Simulation summary

MoN5W4 [Amm2], Zr_W (site 3 of 4), 25% Zr; r2SCAN; density of states within about 0.4 eV of the Fermi level: 0.406 states/eV per atom
Al2AsBi [P3m1]; PBE; volume: 28.1 Å³/atom
InGaSSe [R3m], sheet, 4 layers; PBE+D3(BJ) (remark: doubtful); electron affinity: 4.04 eV
CoP [Pnma]; PBEsol; volume: 11.0 Å³/atom; vs experiment: volume = 11.66 Å³/atom (diffraction)
O3SiZn (100) surface [C2/m], 11.8 Å film; LDA; surface energy: 2.05 J/m2
Si2CGe [P3m1], (11-20) surface, 8.6 Å film; PBEsol; ionization energy: 4.58 eV
MoTaW (100) surface [Fmm2], 4.7 Å film; PET-MAD-S 1.6 (machine-learned potential); surface energy: 3.62 J/m2
TiW [Cmmm], (100) surface, 11.0 Å film; PBEsol; work function: 3.91 eV
PbTl (11-20) surface [R-3m], 10.3 Å film; PBEsol; density of states within about 0.2 eV of the Fermi level: 0.414 states/eV per atom
AlFe (110) surface [Pm-3m], 4.0 Å film; LDA (remark: doubtful: it includes the strain energy of another functional's geometry); surface energy: 2.36 J/m2
stishovite (SiO2) [P42/mnm], (110) surface, 14.8 Å film; LDA (remark: doubtful: it includes the strain energy of another functional's geometry); surface energy: 1.63 J/m2; vs experiment: SiO2 (amorphous): mean surface energy = 0.26 J/m² (siloxane (Si-O-Si) surface)
CoFe (11-20) surface [R-3m], 7.5 Å film; WC; net magnetic moment: 2.12 μB/atom
Ge4Pb2SiSn [Amm2], neutral V_Si, 32-atom cell; LDA; density of states within about 0.4 eV of the Fermi level: 0.373 states/eV per atom
Al2AsSb [P-4m2], Mg substituting for Al, 1 in 16; r2SCAN; lattice constant a: 4.195 Å; lattice constant c: 5.973 Å; mean distance from the doped site to its 4 nearest neighbours: 2.672 Å; change in volume per atom: 0.767 %
Al2As3In2P (010) surface [Cm], 4.1 Å film; PBE0@PBE; electron affinity: 3.08 eV
InGaAl2O6 [R3], Sn substituting for In, 1 in 4; PBEsol (remark: doubtful); net spin moment of the cell: 0.481 μB; largest spin moment on one atom: 0.159 μB
AlInMgO4 [R3m]; r2SCAN; volume: 11.1 Å³/atom
AlGaNiRu (110) surface [P4mm], 6.3 Å film; PBEsol; density of states within about 0.2 eV of the Fermi level: 0.545 states/eV per atom
W2C [Pbcn]; r2SCAN; density of states within about 0.4 eV of the Fermi level: 0.455 states/eV per atom
C40 NbSi2 [P6222], (0001) surface, 6.6 Å film; PBEsol; density of states within about 0.2 eV of the Fermi level: 0.901 states/eV per atom
ZnSnO3 [R32], neutral Li interstitial, 40-atom cell, from the pure elements; PBEsol; formation energy: -0.78 eV
beta-N4Sn3 (0001) surface [P63/m], 3.4 Å film; PBEsol; surface energy: 0.90 J/m2
Se4TiZr [P2/m]; PBE+D2; density of states within about 0.2 eV of the Fermi level: 0.214 states/eV per atom
Sn2CuAu [P-3m1]; r2SCAN (remark: doubtful: it includes the strain energy of another functional's geometry); energy of mixing from SnCu and SnAu in the P63/mmc structure: -18.67 meV/atom